## Si3Ge5 (P-43m), +1% biaxial strain in the (001) plane
GFN1-xTB (tight binding) results
calculated smallest direct gap: 0.302 eV

## bismuth(III) arsenate (No. 82)
HSE06 hybrid DFT results
calculated smallest direct gap: 4.621 eV

## CdMg3N2I2 (No. 35)
r2SCAN meta-GGA results
calculated smallest direct gap: 1.440 eV

## InGaN2 (P3m1)
GW (G₀W₀@PBEsol) results
calculated smallest direct gap: 1.016 eV
measured: In0.5Ga0.5N (alloy, wurtzite, P63mc): band gap 1.75 eV (film, 295 K, optical absorption)

## Hf2S3O (No. 4), -2.4% biaxial strain in (100), no Poisson relaxation
HSE06@PBE results
calculated smallest direct gap: 2.517 eV

## Li4H4SeSO10 (No. 1), uniaxially strained by +1% along [100]
HSE06@PBE results
calculated smallest direct gap: 6.402 eV

## KScZr2O6 (P4/mmm)
HSE06 hybrid DFT results
calculated smallest direct gap: 3.468 eV

## Ge2Si (No. 44)
DFT (PBE) results
calculated smallest direct gap: 0.746 eV

## SrPbHfTiO6 (Pmmm), -3% biaxial strain in the (001) plane
DFT (PBEsol) results
calculated smallest direct gap: 2.408 eV

## rock-salt cesium bromide (No. 225)
PBE0 results
calculated smallest direct gap: 6.220 eV
measured: CsBr (Pm-3m): band gap 7.3 eV

## ferroelectric LN (No. 161)
WC results
calculated smallest direct gap: 3.299 eV
measured: smallest direct gap 3.8 eV (single crystal, optical absorption)

## zinc metagermanate (No. 72), lattice fixed to that of ZnSiO3
DFT (PBEsol) results
calculated smallest direct gap: 2.349 eV

## CuPt-ordered InAlP2 (R3m), -1.5% biaxial strain in the (0001) plane
HSE06@PBE results
calculated smallest direct gap: 2.182 eV
measured: In0.5Al0.5P (zincblende random alloy, F-43m): smallest direct gap 2.6 eV (film, low-temperature optical absorption)

## 2H-copper scandium oxide (No. 194)
HSE06 hybrid DFT results
calculated smallest direct gap: 3.763 eV
measured: CuScO2 (3-layer polytype, R-3m): optical gap 3.88 eV (powder, UV-vis absorption spectra)

## AlGaInSb3 (No. 8)
PBE0@PBE results
calculated smallest direct gap: 1.560 eV

## SnMo3S6Se2 (No. 156)
DFT-LDA results
remark: doubtful: the gap is so narrow that the bands may be crossed or inverted
calculated smallest direct gap: 0.833 eV